DFT (PBEsol) gives TiRh$_{2}$NiB [P4/mmm] a basal-plane resistivity scaling figure of merit (ρ$_{0λ}$) of 10.37 10⁻¹⁶ Ω m² and a ρ × λ parallel to the c axis of 9.486 10⁻¹⁶ Ω m². DFT (PBEsol) gives MgBi$_{2}$HfO$_{6}$ [R3] a lowest zone-center optical phonon frequency (negative if imaginary) of 75.13 cm-1, a one-third of the trace of the high-frequency dielectric tensor of 5.817, a directionally averaged long-wavelength refractive index of 2.412 and a double refraction (n$_{e}$ − n$_{o}$) of -0.069. DFT (PBEsol) predicts that AgHTe [P2$_{1}$/m] has a lowest zone-center optical phonon frequency (negative if imaginary) of 63.00 cm-1. HSE06 hybrid DFT predicts that TiPt$_{2}$Cu [I4/mmm] (remark: without LO-TO splitting) has a top zone-centre optical mode of 243 cm-1. TM gives C15 LaNi$_{2}$ a calculated band gap E$_{g}$ of 0.00 eV. When LaNi2 (phase not stated) is measured, the band gap is 0 eV (a metal, no gap). GFN1-xTB (tight binding) predicts that HfTi$_{5}$N$_{6}$ [P4/mmm] has a V/N of 9.3 A^3/atom. HSE12s gives BaLa$_{2}$Zn$_{2}$ [Cmmm] a θ$_{D}$ from elastic constants of 148.8 K. HISS predicts that InAl$_{2}$N$_{3}$ [P3m1] ((10$\bar{1}$0) plane strained biaxially by +1.5%) has a calculated band gap E$_{g}$ of 2.68 eV. DFT (PBEsol) predicts that Ta2NiIrPt2Zn2 [C222] (-0.8% biaxial strain in the (001) plane) has an electronic density of states near the Fermi level (within about 0.2 eV) of 0.605 states/eV per atom, an E$_{strained}$ − E$_{unstrained}$ of 2.465 meV per atom and an average in-plane stress (σ$_{xx}$ + σ$_{yy}$)/2 (tensile > 0) of -3.486 GPa. r²SCAN+SOC predicts that CoPdCu$_{2}$N [P4/mmm] has an electronic density of states near the Fermi level (within about 0.2 eV) of 0.654 states/eV per atom, a max. atomic spin moment m$_{s}$ of 1.636 μB and a largest single-atom μ$_{orb}$ (magnitude) of 0.106 μB. HISS+SOC predicts that HfTi2SiC4 [P3m1] has a calculated minimum direct band gap of 1.812 eV. DFT (PBEsol) gives vanadium phosphide (VP) [P$\bar{6}$m2] a V/N of 12.9 A^3/atom. In the lab, VP (P63/mmc) shows a volume of 13.62 Å³/atom (diffraction). r2SCAN meta-GGA gives Ag$_{5}$Sn [C2] ((100) plane strained biaxially by -1%) a lowest zone-center optical phonon frequency (negative if imaginary) of 63.10 cm-1. HSE06 hybrid DFT gives ZnMg$_{3}$S$_{3}$Se [R3m] a calculated band gap E$_{g}$ of 3.33 eV. DFT (PBEsol) predicts that Ca$_{3}$AlGa$_{2}$Si$_{2}$NbO$_{14}$ [C2] has a static ε$_{r}$ of 26.4. HSE06 hybrid DFT gives γ-CsPbI3 [Pnma] (+1% biaxial strain in the (001) plane) a calculated band gap E$_{g}$ of 3.22 eV. HSE06+D3(BJ) predicts that CoAsO$_{4}$ [C2/m] ((100) plane strained biaxially by +1.2%) has a V/N of 10.2 A^3/atom. DFT (PBEsol) gives YRh$_{2}$NiB [P4/mmm] (+2% strain along the [100] axis, no transverse cell relaxation) an electronic density of states near the Fermi level (within about 0.2 eV) of 0.065 states/eV per atom, an E$_{strained}$ − E$_{unstrained}$ of 5.821 meV per atom and a σ$_{uniaxial}$ (tensile > 0) of 6.652 GPa. DD-RSH-CAM gives InAlP2 [Pmm2] a calculated minimum direct band gap of 2.188 eV. When Al0.5In0.5P (alloy, F-43m) is measured, the smallest direct gap is 2.61 eV (film, 6e+17 carriers per cm³, p-type cladding layer in laser structure, photoreflectance). HSE06 hybrid DFT predicts that NaLiAu2Pb2Te4 [P2] (-1% uniaxial strain along [100]) has a lowest zone-center optical phonon frequency (negative if imaginary) of 25.48 cm-1. DD-RSH-CAM+SOC predicts that FeC4O4 [Ibam] (on the lattice of RuC4O4) has a calculated band gap E$_{g}$ of 5.00 eV. DFT (PBEsol) gives Sn$_{5}$GeSi$_{4}$C$_{2}$ [Cm] (remark: without LO-TO splitting) a top zone-centre optical mode of 782 cm-1. MS1 gives RbCd$_{4}$P$_{2}$As [P4/mmm] a CBM effective mass of 0.10 mₑ. r2SCAN meta-GGA predicts that LaTi2PdRh [I4mm] has an electronic density of states near the Fermi level (within about 0.2 eV) of 0.814 states/eV per atom.